Simulation summary

Crystal & Symmetry & observed & Method & Bulk modulus [GPa] \\
\hline
C$_{18}$H$_{14}$O$_{2}$N$_{4}$ & C2/c & - & r2SCAN+D4 & 13 \\
YNa$_{2}$KI$_{6}$ & R3 & - & r2SCAN+rVV10 & 15 \\
cristobalite-like BPO$_{4}$ & - & bulk modulus = 56 GPa (powder, high-pressure X-ray diffraction) & r2SCAN+rVV10 & 67 \\
Ni$_{2}$Sc$_{7}$Te$_{2}$ & Imm2 & - & DFT-r2SCAN & 77 \\
Rb2PO3F & Pnma & - & DFT-r2SCAN & 29 \\
GeMoO$_{2}$ & R$\bar{3}$m & - & DFT-r2SCAN & 150 \\
Cu$_{2}$LiO$_{2}$ & Pnma & - & DFT-r2SCAN & 101 \\
PbMn2F6 & P-31m & - & DFT-r2SCAN & 67 \\
Al$_{2}$Mg$_{2}$Te$_{2}$Se$_{3}$ & P$\bar{3}$m1 & - & DFT-r2SCAN & 25 \\
TaAsTe & Immm & - & r2SCAN+rVV10 & 109 \\
Sn$_{2}$GaFe$_{3}$ & P6/mmm & - & DFT-r2SCAN & 107 \\
CdSrK$_{2}$Sb$_{2}$ & Pmc2$_{1}$ & - & DFT-r2SCAN & 25 \\
YWC2 & Pnma & - & DFT-r2SCAN & 215 \\
inverse trirutile WV$_{2}$O$_{6}$ & - & - & r2SCAN+U & 226 \\
BeK$_{2}$S$_{2}$ & Ibam & - & r2SCAN+rVV10 & 34 \\
AlNi$_{6}$Si & P4/mmm & - & DFT-r2SCAN & 220 \\